silica (space group Fd3̄m, No. 227), (111) plane strained biaxially by -0.5% by DFT (PBEsol) => V/N 17 Å³ per atom; vs expt.: unstrained SiO2 (Fd-3m): volume 15.04 Å³/atom (diffraction)
SiGeO₄ (space group P2₁, No. 4) by DFT (PBE) => V/N 16 Å³ per atom
AgCu2Sb (space group R-3m), at 4.5 GPa by DFT (PBEsol) => N(E) within ~0.2 eV of E_F 0.324 states/eV per atom
AgInO (space group C2/m, No. 12) by DFT (PBE) => N(E) within ~0.4 eV of E_F 0.183 states/eV per atom
monoclinic Nb₆C₅, (001) plane strained biaxially by -1.2% by DFT (PBEsol) => V/N 12 Å³ per atom; vs expt.: unstrained Nb6C5 (C2/m): volume 12.00 Å³/atom (diffraction)
hafnium titanate (space group Cmmm, No. 65) by DFT (PBEsol) => structural energy difference relative to the P4/mmm form -123.9 meV/atom
BaPbZr2O6 (space group P4/mmm), +0.5% biaxial strain in the (001) plane by DFT (PBE) => V/N 15 Å³ per atom
In₅N₂Sb₃ (space group I4̄m2, No. 119) by DFT (PBE) => V/N 27 Å³ per atom
Sr2HfSnO6 (space group P4/mmm), at 2.5 GPa by DFT (PBEsol) => conduction-band effective mass 0.32 m0
TaScBa₂O₆ (space group P4/mmm, No. 123) by DFT (PBE) => computed lowest direct bandgap 1.186 eV; vs expt.: TaScBa2O6 (Fm-3m): band gap 4.66 eV (powder, diffuse reflectance)
beta-silicon nitride, starting from the P63 structure by DFT-LDA => structural energy difference relative to the P63/m form 0.00 meV/atom
Fe₂S₃O₁₂ (space group R3̄, No. 148), (0001) plane strained biaxially by +2% by DFT (PBEsol) => magnetic moment per atom 0.6 μB per atom
HfAl₂BaO₆ (space group P4/mmm, No. 123), P = 5 GPa by optB86b-vdW => conduction-band effective mass 0.54 m0
Ca2TiSnO6 (space group P4/mmm) by r2SCAN meta-GGA => density 4.640 g/cm^3, average nearest-neighbor distance ⟨d_NN⟩ 2.112 Å, cell length a 5.570 Å, lattice parameter c 3.954 Å, average distance from the Ca site to its 12 nearest neighbors 2.789 Å
Be₂KBO₃F₂ (space group R32, No. 155) by HSE06@PBE => computed energy band gap 8.0 eV; vs expt.: optical gap 8.45 eV (UV absorption edge)
AlScIn₂N₄ (space group Cm, No. 8), constrained to the In₂GaAlN₄ lattice by DFT (PBE) => computed energy band gap 1.2 eV
Cu₃Pd₇ (space group C2, No. 5) by DFT (PBE) => N(E) within ~0.2 eV of E_F 1.282 states/eV per atom
Pb₂Li₇ (space group Cmmm, No. 65), +1.5% strain along the [100] axis, no transverse cell relaxation by r2SCAN meta-GGA => N(E) within ~0.4 eV of E_F 0.180 states/eV per atom
Re₂AuLiO₈ (space group I4̄, No. 82) by DFT (PBEsol) => cell length a 5.384 Å, lattice parameter c 10.84 Å, density 7.442 g/cm^3, average nearest-neighbor distance ⟨d_NN⟩ 1.847 Å
orthorhombic Ba2SiO4 (space group Pnma), at 3 GPa by r²SCAN+D3(BJ) => conduction-band effective mass 0.66 m0
Ge₇Si (space group P3m1, No. 156), ε_[112̄0] = -2.25%, uniaxial by Tersoff (force field) => lowest optical-branch frequency at the BZ center (negative for an imaginary mode) 74.73 1/cm
NbSTe (space group F4̄3m, No. 216) by SevenNet-0 (machine-learned potential) => lowest optical-branch frequency at the BZ center (negative for an imaginary mode) 49.93 1/cm
SnSi4C5 (space group P3m1), +4.5% uniaxial strain along [11-20], other dimensions held by DFT (PBEsol) => average nearest-neighbor distance ⟨d_NN⟩ 1.914 Å, min. C–1NN distance 1.857 Å, maximum first-shell bond length around carbon 2.077 Å
NiCo₂FeGe₈ (space group P4/mmm, No. 123), P = 4 GPa by DFT (PBE) (remark: doubtful) => N(E) within ~0.4 eV of E_F 0.477 states/eV per atom